First-principles data

| compound | space group | case | theory | remark | result | observed |
|---|---|---|---|---|---|---|
| AlSi | P2<sub>1</sub>/m | - | r2SCAN+D3(BJ) | - | average volume per atom 16.0 Å³ per atom | - |
| Cu<sub>3</sub>In | I4/mmm | - | PET-MAD-S 1.6 (machine-learned potential) | - | average volume per atom 13.8 Å³ per atom | - |
| Cs<sub>2</sub>ZrBr<sub>5</sub>I | I4mm | -1.6% biaxial strain in the (100) plane | r²SCAN | - | average volume per atom 37.9 Å³ per atom | - |
| LaYRu<sub>2</sub>Si<sub>2</sub> | P4mm | - | optB86b-vdW | - | N(E) within ~0.2 eV of E<sub>F</sub> 0.747 states/eV per atom | - |
| selenium (Se) | P3<sub>1</sub>21 | +2.25% shear strain between [11-20] and [0001] | rev-vdW-DF2 | doubtful: the differences between the cells may be largely numerical noise or rounding | average lattice thermal conductivity at 300 K 2.704 W/mK; phonon thermal conductivity perpendicular to the c-axis at 300 K 1.679 W/mK; lattice thermal conductivity parallel to c (300 K) 4.753 W/mK; isotopically pure lattice thermal conductivity κ<sub>pure</sub> at 300 K, averaged over x, y and z 2.754 W/mK | unstrained Se (P3121): thermal conductivity = 2 W/(m K) (298 K), thermal conductivity = 0.0137 W/(cm K) (in the basal plane, 273.2 K), thermal conductivity = 4.52 W/(m K) (along c, 300 K, compiled reference value) |
| Ti<sub>2</sub>Te<sub>3</sub> | R-3m | - | r²SCAN | - | total magnetic moment per atom 0.40 μ_B/atom | - |
| Y<sub>2</sub>HfTi<sub>3</sub>Ir<sub>4</sub> | C222 | -0.8% uniaxial strain along [100] | GGA-PBEsol | - | N(E) within ~0.2 eV of E<sub>F</sub> 0.969 states/eV per atom; total energy per atom referenced to zero strain 0.565 meV per atom; σ (uniaxial, tension positive) -1.071 GPa | - |
| rocksalt barium oxide | Fm-3m | +1% biaxial strain in the (001) plane, other dimensions held | PET-OMat-S (machine-learned potential) | without LO-TO splitting | ω<sub>max</sub>(Γ) 99 cm-1 | unstrained BaO (Fm-3m): highest zone-centre phonon = 146 cm⁻¹ (infrared TO mode) |
| CuPt-ordered GaAlAs<sub>2</sub> | - | at 1 GPa | GGA-PBEsol | - | computed band gap 0.89 eV | - |
| bismuth dioxide (BiO<sub>2</sub>) | C2/c | +1% uniaxial strain along [001] | TM | - | average volume per atom 14.2 Å³ per atom | unstrained BiO2 (C2/c): volume = 13.98 Å³/atom (diffraction) |
| Cs<sub>2</sub>PdTe<sub>2</sub> | Immm | - | MS1 | - | effective mass of electrons 0.65 m₀ | - |
| gallium nitride (GaN) | P4<sub>2</sub>/mnm | - | GGA-PBEsol | - | energy difference ΔE with respect to the wurtzite phase 56.80 meV per atom | - |